Lattice constant c: theory against experiment

3R-NbSe2
- calculated, PBE+D3(BJ): 18.57 Å
- calculated, r2SCAN+D3(BJ): 19.15 Å
- experiment: 18.88 Å (diffraction)

beta-Ta (P42/mnm)
- calculated, DFT-PBE: 5.336 Å
- calculated, DFT-PBEsol: 5.28 Å
- experiment: 5.313 Å (tetragonal beta-uranium type, X-ray diffraction)

ErFe3B4O12 (R32)
- calculated, PBE+U: 7.64 Å
- experiment: 7.591 Å (296 K, diffraction)

V2GeN (P63/mmc)
- calculated, DFT-r2SCAN: 11.99 Å
- experiment: 12.257 Å (powder XRD)

1T-LiTiSe2
- calculated, DFT-PBEsol: 6.439 Å
- experiment: 6.45 Å (1T, nominal Li content, powder X-ray diffraction)
- experiment: 6.48 Å

HfMnGe (P-62m)
- calculated, DFT-r2SCAN: 3.774 Å
- calculated, DFT-PBEsol: 3.767 Å
- experiment: 3.803 Å

ScNi2B2C (I4/mmm)
- calculated, DFT-r2SCAN: 10.61 Å
- calculated, DFT-PBEsol: 10.57 Å
- experiment: 10.68 Å (298 K, metastable phase)
- experiment: 10.703 Å (powder)

CeBr3 (P63/m)
- calculated, DFT-PBEsol: 4.288 Å
- experiment: 4.435 Å (D0_19)